{"compound": "LaNiO3", "space_group": "I4/mcm, no. 140", "method": "r2SCAN+U", "cell volume per atom [Å³/atom]": 11.3, "measured": "LaNiO3 (R-3c): volume 11.25 Å³/atom (diffraction)"}
{"compound": "Rb2FeCl4", "space_group": "I4/mmm, no. 139", "method": "r2SCAN+U", "cell volume per atom [Å³/atom]": 29.0}
{"compound": "Lu3Os7B2", "space_group": "R-3m, no. 166", "method": "DFT (PBE)", "cell volume per atom [Å³/atom]": 15.5}
{"compound": "ScRhS3", "space_group": "R-3, no. 148", "method": "r2SCAN meta-GGA", "cell volume per atom [Å³/atom]": 19.7}
{"compound": "KPtAs", "space_group": "P63/m, no. 176", "method": "r2SCAN meta-GGA", "cell volume per atom [Å³/atom]": 25.4}
{"compound": "Ba2CdAs2", "space_group": "Cmc21, no. 36", "method": "DFT (PBE)", "cell volume per atom [Å³/atom]": 33.3, "measured": "volume 32.18 Å³/atom (150 K, diffraction)"}
{"compound": "CoFe5O8", "space_group": "C2/m, no. 12", "method": "HSE06 hybrid DFT", "cell volume per atom [Å³/atom]": 10.6}
{"compound": "CaThF4", "space_group": "P4/mmm", "method": "r2SCAN meta-GGA", "cell volume per atom [Å³/atom]": 14.6}
{"compound": "Y2FeC2", "space_group": "Pnma, no. 62", "method": "r2SCAN meta-GGA", "cell volume per atom [Å³/atom]": 15.5}
{"compound": "Li8GeO6", "space_group": "R-3", "method": "r2SCAN meta-GGA", "cell volume per atom [Å³/atom]": 8.0, "measured": "Li8GeO6 (P63cm): volume 9.37 Å³/atom (diffraction)"}
{"compound": "NaLiCa2F6", "space_group": "R3, no. 146", "method": "r2SCAN meta-GGA", "cell volume per atom [Å³/atom]": 13.3}
{"compound": "TbOsGa3", "space_group": "Pm-3m, no. 221", "method": "r2SCAN meta-GGA", "cell volume per atom [Å³/atom]": 17.4, "measured": "volume 17.54 Å³/atom (diffraction)"}
{"compound": "Zr3Si7C7N3", "space_group": "P3m1, no. 156", "method": "DFT (PBE)", "cell volume per atom [Å³/atom]": 11.1}
{"compound": "Rb2TcI6", "space_group": "Fm-3m", "method": "r2SCAN+rVV10", "cell volume per atom [Å³/atom]": 39.6}
{"compound": "Pb(PF6)F", "space_group": "P-1", "method": "r2SCAN+rVV10", "cell volume per atom [Å³/atom]": 12.1}
{"compound": "BeO", "space_group": "P42/mnm", "method": "r2SCAN meta-GGA", "cell volume per atom [Å³/atom]": 7.1, "measured": "volume 6.97 Å³/atom (diffraction)"}
{"compound": "YO(OH)", "space_group": "Pmn21, no. 31", "method": "r2SCAN+rVV10", "cell volume per atom [Å³/atom]": 10.7}
{"compound": "NaCu4Se4", "space_group": "P63/mmc, no. 194", "method": "r2SCAN meta-GGA", "cell volume per atom [Å³/atom]": 19.4}
{"compound": "Cd4Bi5", "space_group": "R-3m", "method": "r2SCAN meta-GGA", "cell volume per atom [Å³/atom]": 28.8}
{"compound": "Tl2O", "space_group": "P-4m2, no. 115", "method": "rev-vdW-DF2", "cell volume per atom [Å³/atom]": 25.8, "measured": "Tl2O (R-3m): volume 22.51 Å³/atom (diffraction)"}
{"compound": "HgZnPo2", "space_group": "I-42d, no. 122", "method": "r2SCAN+rVV10", "cell volume per atom [Å³/atom]": 34.3}
{"compound": "FeCr3S6", "space_group": "R3, no. 146", "method": "HSE06 hybrid DFT", "cell volume per atom [Å³/atom]": 18.9}
{"compound": "full-Heusler Ba2HgPb", "method": "r2SCAN meta-GGA", "cell volume per atom [Å³/atom]": 38.3}
{"compound": "CrGe2O6", "space_group": "Pmn21, no. 31", "method": "r2SCAN+U", "cell volume per atom [Å³/atom]": 9.4}